{"formula": "BiCs₃SbBr₉", "sg": "#156", "xc": "DFT (LDA)", "CBM effective mass [m_e]": 0.33}
{"formula": "ordered Sn₀.₆₂₅Si₀.₃₇₅", "sg": "#215", "xc": "RPBE", "Hill shear modulus [GPa]": 30.32, "Hill-averaged Young's modulus [GPa]": 74.39, "frequency of the highest optical mode at Γ in the computed cell [cm^-1]": 310.9, "ΔE_mix vs. Fd3̄m Si and Fd3̄m Sn [meV atom⁻¹]": 152.6}
{"formula": "Zr₂Hf₂CN₃", "sg": "#160", "case": "O dopant on a N site (next to 3 Hf and 3 Zr), 1 in every 12 substituted", "xc": "SCAN", "density of states within about 0.4 eV of the Fermi energy [states/eV per atom]": 0.270}
{"formula": "(100) ordered Sn₀.₅Ge₀.₅O₂ surface", "sg": "#65", "case": "12.9-Å-thick slab", "xc": "HSE06@PBE", "valence band maximum below the vacuum level [eV]": 9.34}
{"formula": "Al₄GaInAs₆", "sg": "#21", "xc": "DFT-r2SCAN", "remark": "doubtful: it includes the strain energy of another functional's geometry", "formation enthalpy [eV atom⁻¹]": -0.56}
{"formula": "In4PAs3", "sg": "R3m", "case": "neutral As vacancy (site 3 of 3), 32-atom cell", "xc": "DFT-r2SCAN", "average outward displacement of the defect's nearest neighbors [Å]": -0.171, "largest displacement magnitude among host-lattice atoms [Å]": 0.306}
{"formula": "Zn₄AgCd₃", "sg": "#229", "xc": "PET-OMat-S (machine-learned potential)", "volume per atom [Å³ per atom]": 18.2}
{"formula": "(001) C54-TiSi₂ surface", "case": "4.2-Å-thick slab", "xc": "PET-OMat-S (machine-learned potential)", "γ_surf [J/m^2]": 1.62}
{"formula": "AlScInLuO₆", "sg": "#146", "case": "neutral Al-on-Sc antisite defect, 40-atom simulation cell", "xc": "DFT-HSE06", "computed largest eigenvalue gap in the neighborhood of the Fermi level [eV]": 5.025, "computed HOMO-LUMO gap [eV]": 5.025}
{"formula": "B1 NaBr", "lab value": "bulk modulus 19.9 GPa (rocksalt, 293 K)", "xc": "TPSS", "bulk modulus K [GPa]": 18}
{"formula": "ordered Sn₀.₅Ge₀.₅Se", "sg": "#26", "case": "nanosheet, 4-layer stack", "xc": "rev-vdW-DF2", "remark": "doubtful", "valence band maximum below the vacuum level [eV]": 4.93}
{"formula": "(001) AlNi surface", "sg": "#59", "case": "15.3-Å-thick slab", "xc": "DFT-PBE", "average nearest-neighbor distance [Å]": 2.455, "distance between the top and bottom atomic planes of the slab [Å]": 13.56, "shortest nearest-neighbor distance [Å]": 2.440}
{"formula": "(112̄0) Al₃NiPt surface", "sg": "#156", "case": "4.1-Å-thick slab", "xc": "r²SCAN+rVV10", "vacuum work function [eV]": 4.85}
{"formula": "WSiC₂", "sg": "#160", "case": "neutral C-site vacancy (3-fold site), 28-atom supercell, referenced to the pure elements", "xc": "LAK", "remark": "doubtful: it includes the strain energy of another functional's geometry", "formation enthalpy [eV]": 0.95}
{"formula": "ordered Ga₀.₅Al₀.₅Bi", "sg": "#156", "case": "Si dopant on a Ga site, doped with 25% silicon and biaxially strained by +2% in the (0001) plane", "xc": "PBE+D3", "density of states within about 0.4 eV of the Fermi energy [states/eV per atom]": 0.202}
{"formula": "Sn₂TaSe₆", "case": "nanosheet", "xc": "PBE+rVV10L", "density of states within about 0.4 eV of the Fermi energy [states/eV per atom]": 0.253}
{"formula": "HgZn₂MgSe₄", "sg": "#25", "xc": "DFT-PBE", "CBM effective mass [m_e]": 0.08}
{"formula": "(100) GeTiO₄ surface", "sg": "#113", "case": "9.1-Å-thick slab", "xc": "DFT-PBE", "valence band maximum below the vacuum level [eV]": 7.86}
{"formula": "SbSeI", "sg": "#62", "case": "P dopant on a Se site, 1 in every 8 substituted", "xc": "PBE+D3(BJ)", "ΔE_sub [eV]": 1.66}
{"formula": "spinel Cr₂CaO₄", "lab value": "Cr2CaO4 (Pnma): ordered moment 2.88 μB (for Cr, 1.5 K, neutron powder diffraction)", "xc": "DFT-r2SCAN", "maximum spin magnetic moment on a single atom [μB]": 2.909}
{"formula": "(110) ZnPdTi₂ surface", "sg": "#99", "case": "9.0-Å-thick slab", "xc": "DFT-PBEsol", "density of states within about 0.2 eV of the Fermi energy [states/eV per atom]": 0.809}
{"formula": "In4Te2SeS", "sg": "Pm", "xc": "revPBE+D3(BJ)", "directionally averaged hole effective mass (harmonic mean) [m_e]": 0.174}
{"formula": "ordered SnS₁.₅Te₀.₅", "sg": "#166", "case": "Cl dopant on a Te site, 1 in every 4 substituted", "xc": "DFT-PBEsol", "cell length a [Å]": 7.661, "unit-cell edge length c [Å]": 17.75, "average distance from the dopant site to its 3 nearest neighbors [Å]": 2.809, "change in average atomic volume [%]": -1.665}
{"formula": "MnSb₄", "case": "(110)-oriented slab, thickness ≈ 8 Å, Bi substituted for the outermost Sb", "xc": "LDA (VWN)", "density of states within about 0.2 eV of the Fermi energy [states/eV per atom]": 0.660, "spin polarisation in the vicinity of the Fermi level [%]": 6.50, "maximum spin magnetic moment on a single atom [μB]": 3.458}
{"formula": "TaMoN2", "sg": "P63/mmc", "xc": "DFT-PBE", "bulk modulus K [GPa]": 339}
{"formula": "TiNbCN", "sg": "I-4m2", "case": "neutral C vacancy (next to 2 Nb and 4 Ti), 32-atom cell", "xc": "SCAN", "density of states within about 0.4 eV of the Fermi energy [states/eV per atom]": 0.381}
{"formula": "(101̄1) ilmenite-type SnZnO₃ surface", "sg": "#148", "case": "8.8-Å-thick slab", "xc": "DFT-PBEsol", "valence band maximum below the vacuum level [eV]": 6.88}
{"formula": "Sb₂Te₃", "sg": "#166", "lab value": "volume 31.97 Å³/atom (302 K, diffraction)", "xc": "PBE+D3(BJ)", "volume per atom [Å³ per atom]": 31.2}
{"formula": "CoPtNi", "sg": "P4/nmm", "xc": "optB86b-vdW", "density of states within about 0.4 eV of the Fermi energy [states/eV per atom]": 1.290, "spin polarisation in the vicinity of the Fermi level [%]": -52.01, "maximum spin magnetic moment on a single atom [μB]": 1.748}
{"formula": "Hf2CrN3", "sg": "P-3m1", "case": "(10-10) surface, 11.0 Å film", "xc": "MACE-MPA-0 (machine-learned potential)", "γ_surf [J/m^2]": 2.27}
{"formula": "SnMg₂SiN₄", "sg": "#82", "case": "Bi dopant on a Mg site (site 1 of 2), 1 in every 8 substituted", "xc": "DFT-PBEsol", "ΔE_sub [eV]": 5.14}
{"formula": "(112̄0) GeSiC surface", "sg": "#156", "case": "10.0-Å-thick slab", "xc": "DFT-PBE", "E_vac − E_CBM [eV]": 4.40}